As measured, unstrained TiO2 (anatase, I41/amd) has a smallest direct gap of 3.98 eV (experiment quoted from earlier work). With DD-RSH-CAM, we obtain for anatase (TiO2) (+1.6% uniaxial strain along [001], other dimensions held) a computed smallest direct gap of 5.026 eV.